DFT results

Ga4TeSe2S (space group P2/m)
functional: GLLB-SC
remark: doubtful
electron effective mass: 0.34 m_e

Sn5SiC6 (space group P31m)
functional: PBE+D3
remark: doubtful: it includes the strain energy of another functional's geometry
energy of mixing from SiC and SnC in the P63mc structure: 26.12 meV/atom

PtNiGe2 (space group Pmn2_1)
functional: r2SCAN+rVV10
remark: doubtful: it includes the strain energy of another functional's geometry
formation energy: -0.37 eV/atom

Hf2ZrCN2 (space group I4mm), titanium substitutional on hafnium (Ti(Hf)) (next to 1 C and 5 N), 25% Ti doping
functional: r2SCAN
lattice constant a: 3.215 Å
lattice constant c: 13.63 Å
mean distance from the doped site to its 6 nearest neighbours: 2.256 Å
change in volume per atom: -2.244 %

PbSnSTe (space group R3m), (11-20) slab, 6.6-Å-thick slab
functional: PBE
mean distance to the nearest neighbour: 2.742 Å
distance between the film's outermost nuclei: 4.616 Å
shortest distance between two atoms: 2.554 Å

Ga3As2P (space group I-4m2), (100) slab, 4.0-Å-thick slab
functional: r2SCAN
surface energy: 0.61 J/m2

MgF2 (space group Pa-3), (001) surface, 10.0 Å film
functional: PBE
theoretical band gap: 5.45 eV
lab value: bulk MgF2 (P42/mnm): band gap 12.4 eV (reflectance)

CdHg3I8 (space group Pmm2)
functional: LDA
theoretical band gap: 1.30 eV